Computed values

HfSiO4 (I41/amd)
functional: r²SCAN
lowest Γ-point phonon frequency excluding acoustic modes (imaginary reported as negative): 144.5 1/cm
mean high-frequency relative permittivity: 3.707
long-wavelength refractive index n_∞ averaged over polarisation directions: 1.925
birefringence Δn (n_e − n_o): 0.053
experimental value: HfSiO4 (phase not stated): electronic permittivity 3.8

Ca4MgTe5 (R-3m)
functional: rev-vdW-DF2
computed band gap: 1.56 eV

fluorite-type CoSi2
functional: GFN1-xTB (tight binding)
average volume per atom: 13.7 Å³/atom
experimental value: volume 12.87 Å³/atom (diffraction)

MnPt5 (Cmmm), -1% biaxial strain in the (010) plane
functional: r2SCAN+rVV10
average DOS within approximately ±0.2 eV of the Fermi level: 0.753 states/eV per atom
spin polarization ratio near the Fermi energy: 21.48 %
max. atomic spin moment m_s: 4.152 μB

ordered CaSi0.5Ge0.5O3 (No. 26)
functional: GW (G0W0@r2SCAN)
computed smallest valence-to-conduction band gap at the same k-point: 6.645 eV

In2BiSbS2 (No. 8)
functional: r2SCAN+D3(BJ)
formation energy per atom: -0.47 eV/atom

Hg4Br5ClI2 (Fmm2)
functional: HSE06+D3(BJ)
CBM effective mass: 0.25 m0

Ti2HgCl4 (C2/m), at 0.5 GPa
functional: r2SCAN+D3(BJ)
maximum distance from Ti to its first-shell neighbors: 2.771 Å
relative volume change: -2.845 %

L10 VPt, -2% uniaxial deformation along [001]
functional: PET-OMat-S (machine-learned potential)
remark: without LO-TO splitting
highest Γ-point phonon frequency: 221 1/cm

ordered Ga0.5Al0.5BN2 (No. 160)
functional: MACE-MPA-0 (machine-learned potential)
average volume per atom: 8.4 Å³/atom

ScPdCu (No. 63)
functional: r²SCAN
density: 7.306 g/cm^3
average nearest-neighbour interatomic distance: 2.643 Å
unit-cell edge length a: 4.262 Å
unit-cell edge length b: 8.961 Å
c: 5.117 Å
average Pd-site bond length (11 nearest neighbors): 2.770 Å

TiCuZnSn (No. 47)
functional: PET-OMAD-S (machine-learned potential)
average volume per atom: 15.5 Å³/atom